First-principles data

Crystal	Symmetry	System	Functional	Remark	Result	measured
HfV3Ga2C2 (hafnium vanadium gallium carbide)	#156	-	HSE06	-	average volume per atom 12.7 Å3/atom	-
Hg3ZnSeTe3	#25	-	r2SCAN	-	lattice parameter a 4.492 Å; lattice parameter b 8.986 Å; length of lattice vector c 6.374 Å; volumetric mass density 7.286 g cm⁻³; average distance from each atom to its closest neighbor 2.672 Å; distance from zinc to the closest atom in its first coordination shell 2.637 Å	-
V-Mo compound V3Mo2	#166	ε_[0001] = -1.5%, uniaxial	PBEsol	-	density of states N(E) averaged over approximately EF ± 0.2 eV 0.922 states/eV per atom; energy relative to the unstrained structure 1.401 meV per atom; stress along the uniaxial loading direction (positive for tension) -1.735 GPa	-
MoWGe4 (molybdenum tungsten germanide)	#65	external pressure of 9 GPa	HSE06	-	density of states N(E) averaged over approximately EF ± 0.2 eV 0.073 states/eV per atom	-
CuV2O6	P-1	-1% uniaxial strain along [001]	PBEsol	-	average volume per atom 12.6 Å3/atom	-
Mg-Zn-Ga-Al compound MgZnGaAl2	#107	-	SCAN	-	density of states N(E) averaged over approximately EF ± 0.2 eV 0.222 states/eV per atom	-
3R-molybdenum diselenide	#160	ε_[11-20] = -3%, uniaxial	r2SCAN+D3(BJ)	-	calculated E_gap 1.03 eV	MoSe2 (3-layer polytype, R3m): optical gap 1.4 eV (nanostructure, 2 layers, 4 K, photoluminescence)
Ce2N2S	P-3m1	-	HSE06	-	volumetric mass density 6.516 g cm⁻³; average distance from each atom to its closest neighbor 2.398 Å; lattice parameter a 3.870 Å; length of lattice vector c 6.686 Å; average distance from the S site to its 12 nearest neighbors 3.152 Å	-
Cu2TeI2Br4	#2	-	r2SCAN+D3(BJ)	-	average distance between each I atom and its closest neighbour 2.483 Å	-
HfNbC2 (hafnium niobium carbide)	#160	-	PET-OMat-S (machine-learned potential)	-	modulus of rigidity (Hill average) 123.1 GPa; isotropic Young's modulus in the Voigt–Reuss–Hill (VRH) scheme 315.4 GPa; C11 430.9 GPa; C12 125.5 GPa; C13 129.0 GPa; C33 548.0 GPa	-
MgBi2HfO6 (magnesium bismuth hafnium oxide)	#146	-	r2SCAN	-	electron band mass 0.63 m0	-
B2PSb	#115	[110], [001] shear strain component = +2.25%	HSE06	-	calculated lowest direct bandgap 1.288 eV	-
Ta-Ru compound Ta2Ru	#139	-	PBEsol+DMFT	-	maximum PM-phase persistent d-shell moment 0.158 μB; largest instantaneous d-shell moment m_inst 1.517 μB; ratio of the quasiparticle effective mass to the band mass 1.128	-
CaSnS2	P4/mmm	-1.5% biaxial strain in the (001) plane	BEEF-vdW	-	energy relative to the unstrained structure 4.962 meV per atom; average of the two in-plane principal stresses (tension taken as positive) -2.138 GPa	-
VZrTaO6	P42nm	-	HSE06	-	calculated E_gap 2.86 eV	-
BaNi2Si2	C2/m	-	MACE-MPA-0 (machine-learned potential)	-	average volume per atom 20.2 Å3/atom	BaNi2Si2 (Cmcm): volume 19.70 Å³/atom (diffraction)
Ca6SeS4	#12	-	r2SCAN+D4	doubtful	hole effective mass (harmonic mean over directions) 1.862 m0	-
Na3Ag3Sb2 (sodium silver antimonide)	#166	-	PET-OMat-S+D3(BJ) (machine-learned potential)	-	E_form -0.23 eV atom⁻¹	-
MgCu2HfTe4 (magnesium copper hafnium telluride)	#121	-2% (001) biaxial strain	PBEsol	doubtful	static relative permittivity 12.6	-
AgCu2I4	P-42m	+2.4% biaxial strain in the (001) plane	r2SCAN	-	energy relative to the unstrained structure 2.883 meV per atom; average of the two in-plane principal stresses (tension taken as positive) 0.586 GPa	-
Rb-In compound RbIn4	#139	-	PET-MAD-S 1.6 (machine-learned potential)	-	lowest zone-centre optic mode frequency (negative when imaginary) 32.89 1/cm	-
Ga4N2AsSb	#156	-	MACE-MPA-0 (machine-learned potential)	-	E_form -0.09 eV atom⁻¹	-
Ti-Pt-Ni-Zn compound TiPtNiZn	#119	ε_[100] = -1.5%, uniaxial	LDA	-	avg. Fermi velocity vF 1.539 10⁵ m/s; energy relative to the unstrained structure 0.607 meV per atom; stress along the uniaxial loading direction (positive for tension) -1.040 GPa	-
Ru-Sn compound RuSn2	#140	under biaxial strain of +2% in the (110) plane, other dimensions fixed	PET-OMAD-S (machine-learned potential)	-	energy relative to the unstrained structure 12.80 meV per atom; average of the two in-plane principal stresses (tension taken as positive) 5.123 GPa	-